DFT results

crystal, space group, system, functional, remark, result, measured
Al3PtTi2, No. 194, "biaxial ε∥ = +1%, (0001) plane", PBEsol+SOC, -, "density of states within about 0.4 eV of the Fermi level 0.963 states/eV per atom; largest spin moment on one atom 0.172 μB; largest orbital moment on one atom, in size 0.006 μB", -
hexagonal B2Nb, -, shear strain of +2.25% between the [1-100] and [11-20] directions, hybrid DFT (HSE06), -, calculated band gap 0.00 eV, "unstrained B2Nb (P6/mmm): band gap = 0 eV (a metal, no gap)"
InNd4STe2, No. 139, in the La4InTe2S lattice, DFT-PBEsol, -, density of states within about 0.2 eV of the Fermi level 3.449 states/eV per atom; spin polarisation near the Fermi level 77.25 %; largest spin moment on one atom 3.205 μB, -
I4Li2Mg, No. 2, -, PET-MAD-S 1.6 (machine-learned potential), -, transverse speed of sound in a polycrystal 1.729 km/s; elastic Debye temperature 182.7 K, -
NaZn2AlSe4, Fmm2, -, r2SCANh, -, calculated band gap 2.79 eV, -
AuC2HgTi4, No. 187, -, MS-B86bl, -, calculated band gap 0.00 eV, -
VAu2, Cmcm, "+3.6% biaxial strain in the (010) plane, other dimensions held", hybrid DFT (HSE06), -, calculated band gap 0.00 eV, -
C9H7N3, P-1, -, HSE06+D3(BJ), doubtful, hole mass (harmonic mean over directions) 4.684 m_e, -
BiC2La6Sb, No. 225, -, hybrid DFT (HSE06), -, energy of formation -0.64 eV per atom, -
Nb6V, No. 148, "biaxial ε∥ = +0.75%, (0001) plane", DFT (r2SCAN), -, strain normal to the (0001) plane -1.063 %, -
Si6V2W, No. 21, -, DFT-PBEsol, without LO-TO splitting, top optical phonon 450 cm⁻¹, -
Ni7W, No. 187, under uniaxial strain of +3% in the [1-100] direction, SCAN, -, calculated band gap 0.00 eV, -
ordered Ga0.8Al0.2As0.6Sb0.4, No. 44, "biaxial ε∥ = -0.75%, (100) plane", DFT-PBEsol, -, "energy relative to the unstrained cell 1.263 meV/atom; mean in-plane stress, positive in tension -1.003 GPa", -
Cu3Ni3V2, No. 47, -, GAM, -, net moment 0.65 μB per atom, -
C12H6Te6, No. 15, -, r2SCAN+D3(BJ)-ATM+SOC, -, hole mass (harmonic mean over directions) 0.944 m_e, -
NiSbSn, No. 166, -, DFT (r2SCAN), -, density of states within about 0.2 eV of the Fermi level 0.475 states/eV per atom, -
ordered Mg0.5Zn0.5S0.5Se0.5, No. 160, -, DFT (LDA), -, energy of formation -1.05 eV per atom, -
KO3Ru, No. 14, "biaxial ε∥ = -0.5%, (001) plane", hybrid DFT (HSE06), -, calculated band gap 2.34 eV, -
CoLiPbZr, No. 216, -, DFT (r2SCAN), -, volume 16.0 Å³ per atom, -
Cd5Hg2Te7, No. 160, -, DFT (r2SCAN), -, calculated smallest direct gap 0.423 eV, -
MnCr2GeSe6, R3, -, BLYP, -, net moment 0.91 μB per atom, -
MgZnSe2, Pmm2, -, DFT-PBEsol, doubtful: it relaxed to a cell whose proportions differ from the given one's by over 8%, calculated band gap 1.74 eV, -
BaMgCu, P4/nmm, "+2% biaxial strain in the (001) plane, other dimensions held", DFT-PBEsol, doubtful, energy relative to the unstrained cell 3.171 meV/atom, -
Mo3Al, Fm-3m, -, DFT (r2SCAN), -, volume 15.3 Å³ per atom, -
AgY4Zn, No. 123, -, MACE-MPA-0 (machine-learned potential), -, volume 27.1 Å³ per atom, -
Al2InN4Y, No. 12, -, PET-OMat-S (machine-learned potential), -, bulk modulus 186 GPa, -
AgTi2, No. 65, -, DFT-PBEsol, -, longitudinal speed of sound in a polycrystal 4.849 km/s; transverse speed of sound in a polycrystal 2.050 km/s; elastic Debye temperature 271.3 K, -
Mg2Ti2Ir2InAl, P-4m2, +0.5% biaxial strain in the (001) plane, HSEsol, -, onset of strong absorption (10 per μm) 1.880 eV; reflectance at 589 nm 53.71 %; refractive index at 589 nm 6.152; extinction coefficient at 589 nm 1.418; refractive index at 193 nm 1.572; extinction coefficient at 193 nm 2.672, -
NiGeTe2, P4/nmm, -, r2SCAN+rVV10, -, density of states within about 0.2 eV of the Fermi level 0.582 states/eV per atom, -
Ag2CdSe4Sn, No. 39, -, DFT (r2SCAN), -, energy relative to the I-42m order 72.39 meV/atom, -
BiI6MgNa, No. 149, -, MACE-MPA-0 (machine-learned potential), -, energy of formation -0.99 eV per atom, -
AsK2Li, No. 63, -, DFT (r2SCAN), -, energy of formation -0.59 eV per atom, -